{"formula": "KAlTi₂O₆", "sg": "Amm2", "xc": "r2SCAN0", "calculated band gap [eV]": 5.76}
{"formula": "ordered In₀.₂₅Ga₀.₇₅Te₀.₅Se₀.₅", "sg": "P3m1", "xc": "r2SCAN+D3(BJ)-ATM", "remark": "without LO-TO splitting", "maximum zone-center phonon frequency (no LO-TO splitting) [cm⁻¹]": 289}
{"formula": "ordered NiGe₀.₂₅Si₀.₇₅", "sg": "Pm", "xc": "LDA", "enthalpy of formation [eV atom⁻¹]": -0.48}
{"formula": "Nb₄CN₃", "sg": "Pmm2", "xc": "r2SCAN", "DOS near EF (about ±0.4 eV) [states/eV per atom]": 0.305}
{"formula": "Ru₂PtNi", "sg": "P4/mmm", "xc": "PBEsol", "remark": "without LO-TO splitting", "maximum zone-center phonon frequency (no LO-TO splitting) [cm⁻¹]": 212}
{"formula": "SnHg3Hf4O12", "sg": "Im-3", "xc": "HSE06@PBE", "calculated band gap [eV]": 3.22}
{"formula": "ilmenite-type LiNbO3", "sg": "R-3", "case": "-1.2% biaxial strain in the (10-10) plane", "xc": "PBEsol", "remark": "doubtful", "CBM effective mass [m0]": 2.47}
{"formula": "marcasite-type RuSb2", "sg": "Pnnm", "case": "+1.5% biaxial strain in the (100) plane", "experiment": "unstrained RuSb2 (Pnnm): volume 21.05 Å³/atom (diffraction)", "xc": "PBE", "volume per atom [Å³ per atom]": 22.8}
{"formula": "bcc Cr", "experiment": "volume 11.99 Å³/atom (diffraction)", "xc": "PBEsol", "volume per atom [Å³ per atom]": 11.2}
{"formula": "YAl₂Si₂", "sg": "P-3m1", "xc": "PBEsol", "DOS near EF (about ±0.2 eV) [states/eV per atom]": 0.324}
{"formula": "wurtzite MgO", "sg": "P63mc", "case": "on the lattice of ZnO", "experiment": "unstrained MgO (Fm-3m): Poisson's ratio 0.18 (295 K, Voigt-Reuss-Hill average of measured elastic constants), longitudinal speed of sound 9.65 km/s (295 K, Voigt-Reuss-Hill average of measured elastic constants), Debye temperature 945 K (300 K, from elastic constants); unstrained MgO (rock salt, Fm-3m): transverse speed of sound 6.039 km/s (293 K, Hill average of single-crystal constants, resonance)", "xc": "PET-MAD-S 1.6 (machine-learned potential)", "elastic stiffness c44 [GPa]": 50.97, "polycrystalline Poisson's ratio ν (Hill average)": 0.317, "longitudinal acoustic velocity (polycrystalline average) [km/s]": 8.255, "aggregate shear-wave velocity VS [km/s]": 4.276, "θD^el [K]": 625.9}
{"formula": "ordered InGa₀.₅Al₀.₅O₃", "sg": "Cm", "case": "+4.5% shear strain between [100] and [010]", "xc": "PBEsol", "CBM effective mass [m0]": 0.21}